First-principles data

| Formula | Space group | Case | Method | Remark | Volume per atom [A^3/atom] | observed |
|---|---|---|---|---|---|---|
| tetragonal HfTiCN | P4/mmm | - | PET-OMAD-S (machine-learned potential) | - | 10.7 | - |
| Ge-I | - | at p = 4 GPa | RPBE | - | 23.1 | Ge (Fd-3m) at ambient pressure: volume = 22.64 Å³/atom (298 K, diffraction) |
| RuIr | P-3m1 | - | PET-OMAD-S (machine-learned potential) | - | 13.7 | - |
| AlPO4 | I-4 | - | vdW-DF-C09 | doubtful: it relaxed to a cell whose proportions differ from the given one's by over 8% | 13.4 | AlPO4 (P3121): volume = 12.89 Å³/atom (diffraction) |
| rutile SnO$_{2}$ | - | initially in the rutile phase | MACE-MPA-0 (machine-learned potential) | - | 12.5 | volume = 11.97 Å³/atom (diffraction) |
| C15 Mo$_{2}$Zr | - | - | DFT (r2SCAN) | - | 18.3 | volume = 18.20 Å³/atom (diffraction) |
| galena (PbS) | Fm$\bar{3}$m | at p = 4 GPa | LAK | - | 26.6 | PbS (Fm-3m) at ambient pressure: volume = 25.86 Å³/atom (120 K, diffraction) |
| TiS2 | Pbcn | - | GFN1-xTB (tight binding) | - | 17.6 | TiS2 (C2/m): volume = 39.12 Å³/atom (diffraction) |